First-principles data

[r2SCAN meta-GGA] triclinic K6Na3Rh2O9 [P-1, #2]: E_f = -1.28 eV per atom
[the RPA on formation and cohesion (on PBEsol's orbitals)] BaGeO3 [P212121]: formation energy E_f at the RPA level = -2.50 eV per atom, atomisation energy per atom within the random phase approximation (RPA) = 5.03 eV per atom
[r2SCAN meta-GGA] monoclinic Mn4Co2ZnGa [C2, #5]: E_f = -0.11 eV per atom
[r2SCAN meta-GGA] triclinic CrVMoO7 [P-1, #2]: volume = 13.9 Å³ per atom; vs expt.: volume 13.93 Å³/atom (293 K, diffraction)
[DFT (PBE)] trigonal Cs3As5O9 [P31m, #157]: net magnetization = 0.00 μB per atom
[r2SCAN meta-GGA] orthorhombic RhPt2 [Pnma, #62]: E_f = -0.01 eV per atom
[r2SCAN meta-GGA] monoclinic Li5V3O8 [C2, #5]: net magnetization = 0.12 μB per atom
[r2SCAN+U] hexagonal PbFe2O4 [P6_3, #173]: net magnetization = 0.00 μB per atom
[derived from r2SCAN and from the RPA on formation and cohesion (on PBE's orbitals)] KNa(BH4)2 [R-3m]: RPA correction to E_form = 0.01 eV per atom
[r2SCAN meta-GGA] 3R-silver cobalt oxide: volume = 10.9 Å³ per atom
[r2SCAN+D4] tetragonal Li2AlTaO5 [P4/nmm, #129]: net magnetization = 0.00 μB per atom
[r2SCAN meta-GGA] tetragonal Ta4ReSb4 [I4/m, #87]: rigidity modulus = 43 GPa, Young's modulus = 108 GPa
[HSE06 hybrid DFT] MgZnTiO4 [Imma]: theoretical min. direct gap = 3.90 eV
[r2SCAN meta-GGA] tetragonal Sc2Co [I4/mcm, #140]: rigidity modulus = 13 GPa, Young's modulus = 36 GPa
[r2SCAN+U] B1 cesium iodide: volume = 59.0 Å³ per atom; vs expt.: CsI (Pm-3m): volume 47.62 Å³/atom (diffraction)
[HSE06 hybrid DFT] Ru2P2SeS [P21]: theoretical min. direct gap = 2.26 eV
[DFT (PBE)] cubic ScCo3 [Pm-3m, #221]: ρ = 7.15 g/cm3, decomposition energy (negative if stable) = 196 meV/atom, E_coh = 4.87 eV per atom, electronic density of states at the Fermi level N(EF) = 1.07 per eV per atom
[Slack's formula on r2SCAN's elastic constants] orthorhombic CuAlSnS4 [Imma, #74]: lattice thermal conductivity at 300 K from the Slack model = 5.3 W m⁻¹ K⁻¹
[r2SCAN meta-GGA] UPSe [P4/nmm]: E_f = -1.27 eV per atom
[r2SCAN meta-GGA] monoclinic Li3Mg2OsO6 [C2/m, #12]: theoretical min. direct gap = 1.58 eV
[HSE06 hybrid DFT] Cr2SbO3(BO3) [R3]: theoretical min. direct gap = 4.51 eV
[r2SCAN+rVV10] Th2CF2 [R-3m]: ρ = 9.82 g/cm3, E_coh = 6.87 eV per atom, electronic density of states at the Fermi level N(EF) = 0.315 per eV per atom
[r2SCAN+rVV10] tetragonal Cs4Sn3Br12 [P4/m, #83], spin-restricted: volume = 36.4 Å³ per atom
[DFT (PBE)] monoclinic Gd2OS2 [P2_1/c, #14]: ρ = 6.50 g/cm3, decomposition energy (negative if stable) = 7 meV/atom, E_coh = 5.93 eV per atom